Within GGA-PBEsol, Ba2HfNbO6 (space group P4/mmm, No. 123) is found to have a lattice constant a of 4.117 Å and a lattice constant c of 8.246 Å.
The (110) surface plane of Ru2Pt (space group C2/m, No. 12) (10.4 Å thick film) was studied in SevenNet-l3i5 (machine-learned potential), where its surface energy equals 2.39 J/m².
Within r²SCANh, Li4Sc2BiSbS8 (space group P-1, No. 2) is found to have a calculated band gap of 1.90 eV.
Within PBE+D3(BJ), Sb4Se3STe2 (space group Pm) is found to have a mean distance from Se to its 3 nearest neighbours of 2.861 Å and a mean distance from S to its 3 nearest neighbours of 2.886 Å.
The (0001) surface plane of TaNb2Ru9 (space group P-3m1, No. 164) (6.7 Å thick film) was studied in PW91, where its density of states within about 0.2 eV of the Fermi level equals 1.288 states/eV per atom.
In2GaAlP4 (space group Amm2) was studied in GGA-PBE, where its highest zone-centre vibration of the computed cell equals 398.9 cm⁻¹ and its energy of mixing from Ga3AlP4 and In3AlP4 in the Amm2 structure equals 7.515 meV/atom.
Fe3NiO4 (space group Pm-3m) was studied in SevenNet-l3i5 (machine-learned potential), where its volume equals 10.4 Å³ per atom.
Within rVV10, a substitutional aluminum impurity at the germanium site (site 1 of 2) in Ge2InSbTe5 (space group P3m1, No. 156) (site fraction 1/8) is found to have a lattice constant a of 4.307 Å, a lattice constant c of 17.55 Å, a mean distance from the doped site to its 3 nearest neighbours of 2.776 Å and a change in volume per atom of -0.596 %.
A substitutional tin impurity at the manganese site in magnesium manganite (MgMn2O4) (space group Fddd, No. 70) (site fraction 1/8) was studied in GGA-PBE, where its net spin moment of the cell equals 3.093 μB and its largest spin moment on one atom equals 4.625 μB.
Ge4SeS3 (space group Pm) was studied in rev-vdW-DF2, where its volume equals 21.5 Å³ per atom.
Within r²SCAN, O substituting for N (next to 6 Zr) in Hf3Zr4N7 (space group P-1) (1 in 14) is found to have a substitution energy of -1.35 eV.
A neutral germanium monovacancy (site 1 of 2) in SnGe2N4 (space group P21/m, No. 11) (28 atoms/cell) was studied in LDA, where its net spin moment of the cell equals 4 μB and its largest spin moment on one atom equals 0.581 μB.
Within RPBE, the (11-20) surface plane of PdPtSbSn (space group P3m1, No. 156) (8.2 Å thick film) is found to have a work function of 4.49 eV.
MgZnCdO3 (space group Cm, No. 8) was studied in LDA, where its volume equals 12.7 Å³ per atom.
When SiO2 (P3121) is measured, the volume is 12.55 Å³/atom (diffraction). α-quartz silica was studied in PET-OMAD-S (machine-learned potential), where its volume equals 12.9 Å³ per atom.
Within GGA-PBE, the (10-10) surface plane of anti-CdI2-type dititanium oxide (7.7 Å thick film) is found to have a mean distance to the nearest neighbour of 2.061 Å, a distance between the film's outermost nuclei of 6.434 Å and a shortest distance between two atoms of 1.996 Å.